First-principles data

Task: estimate the DFT (LDA) result for hexagonal Ni5Pu (P6/mmm).
Answer: volume 13 Å³ per atom
Experimentally, Ni5Pu (P6/mmm) has a volume of 13.62 Å³/atom (diffraction).

Q: What does B1WC give for trigonal FrKNaSb (P-3m1)?
A: The volume is 42 Å³ per atom.

Q: What does DFT (r2SCAN) give for hexagonal Ge3SeTi5 (P63/mcm)?
A: The volume is 16 Å³ per atom.

Q: What does PET-OMat-S (machine-learned potential) give for orthorhombic CGe5Si4 (Imm2) (at 10 GPa)?
A: The volume is 18 Å³ per atom.

Task: estimate the DFT (r2SCAN) result for cubic Cu3PS4 (P-43m).
Answer: volume 17 Å³ per atom
Measurements on Cu3PS4 (Pmn21) find a volume of 17.52 Å³/atom (diffraction).

Task: estimate the vdW-DF result for trigonal BiCl6CoRb (P312) (spins ferromagnetic) (remark: doubtful: it relaxed to a cell whose proportions differ from the given one's by over 8%).
Answer: volume 32 Å³ per atom

Task: estimate the HISS result for InGaMgSe4 (R3m).
Answer: volume 25 Å³ per atom

Q: What does DFT (r2SCAN) give for Pd3In (Pm-3m) (+2.4% biaxial strain in the (110) plane)?
A: The volume is 16 Å³ per atom.

Q: What does SevenNet-l3i5 (machine-learned potential) give for orthorhombic Ag2Al (Cmmm)?
A: The volume is 17 Å³ per atom.

Q: What does N12 give for hexagonal Br3Np (P63/m)?
A: The volume is 30 Å³ per atom.
Measurements on it find a volume of 29.73 Å³/atom (diffraction).

Task: estimate the DFT (PBEsol) result for triclinic CrWZr10 (P-1) (+0.8% biaxial strain in the (001) plane).
Answer: volume 21 Å³ per atom

Q: What does hybrid DFT (HSE06) give for vacancy-ordered double perovskite Br6Rb2Se (+2.4% uniaxial strain along [111])?
A: The volume is 35 Å³ per atom.

Q: What does DFT (PBEsol) give for orthorhombic Co2Cu3NiRu (Fmm2) (I4mm order with 40% unlike pairs)?
A: The volume is 11 Å³ per atom.

Q: What does rev-vdW-DF2 give for trigonal Hf3S5Se3Ti (P3m1)?
A: The volume is 22 Å³ per atom.

Task: estimate the PET-OMat-S (machine-learned potential) result for orthorhombic CdPbSe4Sn2 (Imma).
Answer: volume 27 Å³ per atom

Q: What does HSE06+D3 give for fcc Ar (Fm-3m)?
A: The volume is 43 Å³ per atom.

Task: estimate the hybrid DFT (HSE06) result for tetragonal Sr3Tl (P4/mmm).
Answer: volume 45 Å³ per atom

Task: estimate the DFT (PBEsol) result for MoMnIrGe (F-43m) (remark: doubtful).
Answer: volume 14 Å³ per atom

Q: What does MS-PBEl give for orthorhombic P4Ta3 (Immm)?
A: The volume is 15 Å³ per atom.

Task: estimate the DFT (PBEsol) result for monoclinic O3Sr2V (C2/m).
Answer: volume 14 Å³ per atom

Task: estimate the DFT (PBEsol) result for orthorhombic Al2GaHf3Ir2Pd (Amm2).
Answer: volume 17 Å³ per atom

Q: What does DFT (PBEsol) give for orthorhombic CoPt2Y2 (Immm) (at 15 GPa)?
A: The volume is 17 Å³ per atom.

Q: What does hybrid DFT (HSE06) give for rhombohedral Li7O6Ta (R3) (+1% biaxial strain in the (10-10) plane)?
A: The volume is 9 Å³ per atom.

Task: estimate the DFT (r2SCAN) result for orthorhombic BaCuLuS3 (Cmcm).
Answer: volume 22 Å³ per atom

Q: What does rVV10 give for monoclinic C10H8N2S2 (P21/c)?
A: The volume is 11 Å³ per atom.
When it is measured, the volume is 10.94 Å³/atom (153 K, diffraction).

Task: estimate the EAM (force field) result for orthorhombic Co4Cu3Fe (Pmmm) (+1% biaxial strain in the (100) plane).
Answer: volume 12 Å³ per atom

Q: What does r2SCAN+D3(BJ) give for rhombohedral Br2La2Sn (R-3m) (+2% biaxial strain in the (0001) plane)?
A: The volume is 37 Å³ per atom.

Task: estimate the DFT (PBEsol) result for CaPdO3 (P63/mmc) (at 4 GPa).
Answer: volume 12 Å³ per atom

Task: estimate the optB88-vdW result for tetragonal Ag5Li3 (P4/mmm) (+0.5% biaxial strain in the (110) plane).
Answer: volume 18 Å³ per atom

Q: What does r2SCAN+rVV10 give for rhombohedral Hf2N7Ti3V2 (R3m)?
A: The volume is 10 Å³ per atom.

Task: estimate the r2SCAN+D3(BJ) result for triclinic Hf4S2Se10TiZr (P1) (+1% biaxial strain in the (001) plane).
Answer: volume 25 Å³ per atom

Q: What does rVV10 give for orthorhombic Nb2Pd (Fmmm)?
A: The volume is 17 Å³ per atom.